DFT results

## cubic perovskite cesium lead trifluoride
PET-OMAD-S+D3(BJ) (machine-learned potential) results
isotropic aggregate V$_P$: 3.381 km/s
transverse acoustic velocity v$_T$ in polycrystalline form: 1.694 km/s
Debye temperature from elastic constants: 202.5 K

## Mg$_2$AuCu$_3$ (R$\bar{3}$m, no. 166), +0.75% isotropic strain within the (0001) plane
DFT-PBE results
a: 5.036 Å
unit-cell parameter c: 13.00 Å
density: 7.609 g/cm³
mean distance to the closest neighbouring atom: 2.682 Å
smallest first-neighbour distance of gold: 2.609 Å
distance from Au to its farthest first-shell neighbor: 2.963 Å

## ordered YScAl$_{0.5}$In$_{1.5}$N$_4$ (P2, no. 3), +1.5% axial strain in the [001] direction
CHGNet 0.3.0 (machine-learned potential) results
mean atomic volume: 13 Å3/atom

## FeCrSiGe (P2$_1$, no. 4), (100)-plane biaxial strain: +1%, cell clamped out of plane
DFT (LDA) results
electronic density of states near the Fermi level (within about 0.2 eV): 0.826 states/eV per atom
spin polarization near the Fermi level: -28.06 %
largest on-site spin moment: 0.932 μ_B

## Li2WCr3O8 (Cmc21)
DFT (r2SCAN) results
magnetic moment: 0.1 μB per atom

## niccolite (nickel arsenide), at p = 10 GPa
PET-MAD-S 1.6 (machine-learned potential) results
mean atomic volume: 13 Å3/atom
lab value: NiAs (P63/mmc) at ambient pressure: volume 14.07 Å³/atom (diffraction)

## B2 MnPd (Pm-3m), +2% uniaxial strain along [001], other dimensions held
PET-OMat-S (machine-learned potential) results
strain energy E$_s$: 2.257 meV atom⁻¹
uniaxial tensile stress (negative in compression): 2.320 GPa

## GeSSe (P3m1, no. 156)
DFT (r2SCAN) results
remark: doubtful: the gap is so narrow that the bands may be inverted
directionally averaged hole effective mass (harmonic mean): 0.497 mₑ

## In$_3$GaAl$_2$Sb$_6$ (P3m1, no. 156)
DFT-PBEsol results
density: 5.212 g/cm³
mean distance to the closest neighbouring atom: 2.720 Å
a: 4.480 Å
unit-cell parameter c: 21.97 Å
average nearest-neighbor distance at the 4-coordinate Sb site: 2.746 Å

## WMo3SSe7, sheet, -2% biaxial strain in its plane
LAK results
remark: doubtful
EA: 3.9 eV

## ordered Mg$_{0.5}$Zn$_{0.5}$O (R3m, no. 160), +1.5% isotropic strain within the (0001) plane
WC results
strain energy E$_s$: 4.047 meV atom⁻¹
mean in-plane stress σ$_∥$ (positive = tensile): 3.452 GPa

## ordered Zn$_{0.5}$Hg$_{0.5}$S$_{0.5}$Se$_{0.5}$ (P3m1, no. 156), at p = 1 GPa
LDA (VWN) results
remark: doubtful: the gap is so narrow that the bands may be crossed or inverted
theoretical energy band gap: 0.1 eV

## CuAg$_2$TeS$_3$I (Cm, no. 8)
DFT-PBEsol results
mean atomic volume: 24 Å3/atom

## ordered Cs$_{0.5}$K$_{0.5}$SnCl$_3$ (P4/mmm, no. 123)
DFT-PBEsol results
ΔH$_f$: -1.4 eV/atom

## zirconium mononitride (P6$_3$/mmc, no. 194), cell parameters taken from NbN
PET-OMat-S (machine-learned potential) results
Hill shear modulus: 179.0 GPa
VRH-averaged elastic modulus E: 458.5 GPa
C11: 611.4 GPa
C12: 229.4 GPa
C13: 206.6 GPa
C33: 628.9 GPa
lab value: unstrained ZrN (cubic rocksalt, Fm-3m): shear modulus 157 GPa; unstrained ZrN (fcc, Fm-3m): Young's modulus 510 GPa

## Ta2MoGa (Fm-3m)
PET-OMat-S (machine-learned potential) results
mean atomic volume: 17 Å3/atom